DFT results

Within PET-OMat-S (machine-learned potential), orthorhombic intermetallic FeMnNi (space group Fmm2) (ε_[100] = -1%, uniaxial) is found to have an atomic volume of 11.3 Å^3/atom.

Within PBEsol, rhombohedral In₂Al₂NAs₃ (space group R3m) is found to have an atomic volume of 22.0 Å^3/atom.

LaScBr4Cl2 (space group Pm) (+0.75% uniaxial strain along [001]) was studied in PET-OMat-S+D3(BJ) (machine-learned potential), where its atomic volume equals 28.7 Å^3/atom.

Within PBE, In2HfNbSi2 (space group P-3m1) is found to have an atomic volume of 18.6 Å^3/atom.

Within GFN1-xTB (tight binding), rhombohedral Ti₄CN₃ (space group R3̄m) (biaxially strained by -4.5% in the (0001) plane) is found to have an atomic volume of 8.9 Å^3/atom.

Within PBEsol, orthorhombic InAlAsSb (space group Pmm2) (ε_[001] = +1.2%, uniaxial) is found to have an atomic volume of 28.6 Å^3/atom.

Measurements on Nb (Im-3m) find a volume of 18.56 Å³/atom (diffraction). hexagonal close-packed Nb was studied in optB88-vdW, where its atomic volume equals 18.8 Å^3/atom.

monoclinic BiMn₂SbO₆ (space group Cm) was studied in vdW-DF, where its atomic volume equals 13.4 Å^3/atom.

orthorhombic silver gallium aluminum sulfide (Ag₂GaAlS₄) (space group Ama2) was studied in PET-MAD-S 1.6 (machine-learned potential), where its atomic volume equals 21.6 Å^3/atom.

rhombohedral intermetallic PtCu₄Al₂ (space group R3m) (ε_[0001] = +0.8%, uniaxial) was studied in PET-OMAD-S (machine-learned potential), where its atomic volume equals 13.2 Å^3/atom.

monoclinic Nb₄AsP₃ (space group C2) (biaxially strained by -0.8% in the (001) plane) was studied in PBEsol, where its atomic volume equals 15.7 Å^3/atom.

orthorhombic InB₅P₆ (space group Amm2) was studied in PBE+D3(BJ), where its atomic volume equals 16.8 Å^3/atom.

rhombohedral palladium gallium bismuth sulfide (Pd₃GaBiS₂) (space group R3̄m) (biaxially strained by -1.5% in the (101̄0) plane) was studied in PBE, where its atomic volume equals 19.2 Å^3/atom.

rhombohedral Zn₂SSe (space group R3m) (3 GPa) was studied in Stillinger-Weber (force field), where its atomic volume equals 20.7 Å^3/atom.

TiSi (space group Cmmm) (+0.8% biaxial strain in the (010) plane) was studied in PBE, where its atomic volume equals 14.6 Å^3/atom.

tetragonal manganese gold gallium carbide (Mn₆AuGaC₂) (space group P4/mmm) (biaxially strained by +1% in the (100) plane) was studied in SevenNet-l3i5 (machine-learned potential), where its atomic volume equals 12.1 Å^3/atom.

rhombohedral cadmium manganese selenide (Cd₄MnSe₅) (space group R3m) was studied in PBEsol, where its atomic volume equals 27.5 Å^3/atom.

TiMoN2 (space group P4/mmm) was studied in PBE, where its atomic volume equals 9.9 Å^3/atom.

When WIr (Pmma) is measured, the volume is 14.78 Å³/atom (diffraction). cubic intermetallic WIr (space group Pm3̄m) was studied in LAK, where its atomic volume equals 15.7 Å^3/atom.

monoclinic barium lead titanium oxide (BaPbTi₂O₆) (space group Pm) (biaxially strained by -0.5% in the (001) plane) was studied in PET-OMat-S+D3(BJ) (machine-learned potential), where its atomic volume equals 12.8 Å^3/atom.

HfSnO4 (space group Cmmm) (-1.5% uniaxial strain along [010]) was studied in PBE, where its atomic volume equals 12.5 Å^3/atom.

Within PBE, Y2CoBiAs (space group P63/mmc) is found to have an atomic volume of 23.2 Å^3/atom.

rhombohedral intermetallic Al₃Pt₂ (space group R3̄m) was studied in EAM (force field) (remark: doubtful: it relaxed to a cell whose proportions differ from the given one's by over 8%), where its atomic volume equals 15.6 Å^3/atom.

Experiment gives Se (P3121) a volume of 27.10 Å³/atom (diffraction). trigonal Se (space group P3₁21) was studied in PBE+D3(BJ), where its atomic volume equals 24.2 Å^3/atom.

Within PET-MAD-S 1.6 (machine-learned potential), orthorhombic Ga₂PSb (space group Ima2) is found to have an atomic volume of 24.4 Å^3/atom.

Measurements on unstrained HfO2 (P21/c) find a volume of 11.53 Å³/atom (diffraction). Within MACE-MPA-0 (machine-learned potential), baddeleyite-type HfO₂ (biaxially strained by -2.4% in the (001) plane) is found to have an atomic volume of 11.4 Å^3/atom.

Within PW91, trigonal NiTeSe (space group P3m1) (ε_[0001] = +1%, uniaxial) is found to have an atomic volume of 20.8 Å^3/atom.

Within PBE+D3, tetragonal Bi₂Sr₂MgCu₂O₈ (space group I4/mmm) is found to have an atomic volume of 14.2 Å^3/atom.

Within PBEsol, Pb3CdTaP4 (space group P-43m) (at 8 GPa) is found to have an atomic volume of 24.6 Å^3/atom.

rhombohedral Hf₃ZrCN₃ (space group R3m) (ε_[0001] = +0.5%, uniaxial) was studied in PBE, where its atomic volume equals 12.1 Å^3/atom.

Within PET-OMat-S+D3(BJ) (machine-learned potential), rhombohedral ZnSiN₂ (space group R3m) (biaxially strained by -1.2% in the (0001) plane) is found to have an atomic volume of 10.3 Å^3/atom.

rhombohedral aluminum telluride (Al₇Te₁₀) (space group R32) (biaxially strained by +0.5% in the (101̄0) plane) was studied in PET-OMat-S (machine-learned potential), where its atomic volume equals 34.4 Å^3/atom.